First-principles data

ε-Au₃In; DFT (PBEsol); cell length a: 4.707 Å; unit-cell parameter b: 5.911 Å; unit-cell edge length c: 5.144 Å; D_calc: 16.38 g/cm³; average nearest-neighbor distance ⟨dNN⟩: 2.905 Å; shortest interatomic contact: 2.902 Å; vs measured: a = 4.746, b = 5.864, c = 5.168 Å (diffraction, on the paper's own axes)
GeSiO₄(100) surface (P4̄2₁m, no. 113), film thickness 4.4 Å; DFT (PBE); EA: 4.16 eV